Simulation summary

HSE06 predicts that In$_{2}$O$_{3}$ in C2/m, No. 12 (-3% uniaxial strain parallel to [100]) (remark: without LO-TO splitting) has a highest optical phonon frequency at Γ of 688 cm⁻¹. When unstrained In2O3 (cubic bixbyite, Ia-3) is measured, the highest zone-centre phonon is 628 cm⁻¹ (powder, 300 K, Raman scattering).
r2SCAN predicts that BeCd$_{2}$ZnS$_{4}$ in R3m, No. 160 (+1.2% uniaxial strain parallel to [11$\bar{2}$0]) (remark: without LO-TO splitting) has a highest optical phonon frequency at Γ of 608 cm⁻¹.
r2SCAN gives Li$_{2}$AgSn in F$\bar{4}$3m, No. 216 (remark: without LO-TO splitting) a highest optical phonon frequency at Γ of 332 cm⁻¹.
r2SCAN gives Lu$_{2}$BiAsO$_{8}$ in C2, No. 5 (+2.4% (001) biaxial strain) (remark: doubtful: the cells may differ in a second way, such as a distortion that only some of them made, so their differences needn't come from the stated change; without LO-TO splitting) a highest optical phonon frequency at Γ of 787 cm⁻¹.